DFT results

Crystal; Space group; Case; Theory; Remark; Result; observed
B4CrV; #51; same cell size and shape as VWB4; DFT-PBEsol; -; "density of states N(E) averaged over approximately EF ± 0.4 eV 0.545 states/eV per atom; near-EF spin polarization 22.19 %; modulus of rigidity (Hill average) 175.2 GPa; Young's modulus E in the Hill approximation 404.1 GPa; maximum atom-resolved spin moment 1.385 μB; polycrystalline Poisson's ratio ν (Hill average) 0.153"; -
CrPS2; C2/m; -; r2SCAN+rVV10; -; "density of states N(E) averaged over approximately EF ± 0.4 eV 0.266 states/eV per atom; maximum atom-resolved spin moment 2.775 μB"; -
Ti5VAlC3; R3m; +1% uniaxial strain along [0001]; DFT-r2SCAN; -; "density of states N(E) averaged over approximately EF ± 0.2 eV 0.493 states/eV per atom; near-EF spin polarization 45.16 %; maximum atom-resolved spin moment 1.322 μB"; -
BiS3Sb3Te3; #44; at 2 GPa; TM; -; density of states N(E) averaged over approximately EF ± 0.2 eV 0.519 states/eV per atom; -
EuLiP; P63/mmc; -; SCAN+rVV10; -; net magnetization 2.33 μ_B/atom; -
NbO5V; #129; uniaxial strain ∥ [001]: +1%; DFT-r2SCAN; doubtful; orientationally averaged effective hole mass (harmonic average) 2.062 m0; -
alpha-O4TeV; #14; +1% biaxial strain parallel to (100); DFT-PBEsol; -; "maximum atom-resolved spin moment 0.988 μB; elastic strain energy 1.261 meV/atom; direction-averaged in-plane stress σip (positive for tension) 1.871 GPa"; -
TiTe2; Pa-3; -; LDA (VWN); -; "density of states N(E) averaged over approximately EF ± 0.4 eV 1.524 states/eV per atom; near-EF spin polarization 30.99 %"; -
Bi2PS; #166; -; DFT-PBEsol; -; average Fermi velocity 8.919 10⁵ m/s; -
LaSb2O4Cl; P4/mmm; -; DFT-r2SCAN; -; elastic Debye temperature θD 293.5 K; -
hafnium germanate; #8; -; GW (G0W0@PBEsol); -; calculated energy gap 4.90 eV; -
SeSnTeTl2; #11; -; PET-OMat-S (machine-learned potential); without LO-TO splitting; highest phonon wavenumber at q = 0 (without LO–TO splitting) 174 cm-1; -
C4H8N2O3; #4; at 3 GPa; evGW@r2SCAN; -; calculated energy gap 8.22 eV; C4H8N2O3 (P21) at ambient pressure: optical gap = 4.95 eV (powder, 300 K, optical absorption onset)
orthorhombic bismuth selenide; -; shear strain of +2.25% between the [010] and [001] directions; SG4; -; calculated energy gap 0.93 eV; unstrained Bi2Se3 (tetradymite, R-3m): band gap = 0.27 eV (298 K)
Fe2Pd; P-3m1; on the lattice of Fe2Ni; DFT-HSE06; -; calculated energy gap 0.00 eV; -
HfO8Zr3; #12; -; DFT-r2SCAN; doubtful; me* 0.81 m0; -
tantalum disulfide; #14; -; DFT-r2SCAN; -; formation energy from the elements -1.09 eV atom⁻¹; TaS2 (P63/mmc): formation enthalpy = -354 kJ/mol (powder, Kubaschewski's thermochemical tables)
molybdenum trisulfide; #74; -; DFT-r2SCAN; -; density of states N(E) averaged over approximately EF ± 0.2 eV 0.678 states/eV per atom; -
Cu3Na3P2S8; #1; -; DFT-r2SCAN; -; formation energy from the elements -0.70 eV atom⁻¹; -
Ag2MgMnO4; #10; -; N12; -; cell volume per atom 11.6 Å^3/atom; -
CrFeO6Sr4; #12; uniaxial strain ∥ [001]: -0.8%; vdW-DF2; doubtful; "elastic strain energy 2.013 meV/atom; stress along the uniaxial loading direction (positive for tension) -2.390 GPa"; -
Cd2Hg2S3Se; #6; -2.25% biaxial strain parallel to (010); PBEsol0; -; calculated energy gap 1.54 eV; -
Ga2In2SSe5; #8; -; rev-vdW-DF2; doubtful: the gap is so narrow that the bands may be inverted; orientationally averaged effective hole mass (harmonic average) 0.520 m0; -
C10H12N4O5Te; #1; -; r2SCAN+D3(BJ); doubtful; me* 3.52 m0; -
HfIrNi; #63; -; SevenNet-0 (machine-learned potential); -; formation energy from the elements -0.68 eV atom⁻¹; -
sulfur; #14; at 1.5 GPa; HSE06+D3; -; cell volume per atom 24.0 Å^3/atom; S (Fddd) at ambient pressure: volume = 25.76 Å³/atom (298 K, diffraction)
Sn2Sr3Zn2; #71; -1.5% biaxial strain parallel to (001); BEEF-vdW; -; calculated energy gap 0.00 eV; -
4Hb-tantalum diselenide; -; uniaxial strain ∥ [11-20]: -1.6%; rev-vdW-DF2; -; "density of states N(E) averaged over approximately EF ± 0.4 eV 0.546 states/eV per atom; elastic strain energy 2.264 meV/atom; stress along the uniaxial loading direction (positive for tension) -2.241 GPa"; -
SbSe4Te; #10; -; r2SCAN+D3(BJ); -; cell volume per atom 26.8 Å^3/atom; -
C2Lu2N4O; #15; -1.5% biaxial strain parallel to (001); DFT-HSE06; -; calculated energy gap 4.92 eV; -
Al3B3N5Sb; #8; -; r2SCAN+D3(BJ); -; cell volume per atom 14.6 Å^3/atom; -
anatase TiO2; I41/amd; +2.25% shear strain between [001] and [100]; DFT-HSE06; -; me* 0.61 m0; unstrained TiO2 (anatase, I41/amd): electron mass = 1 m_e (approximate)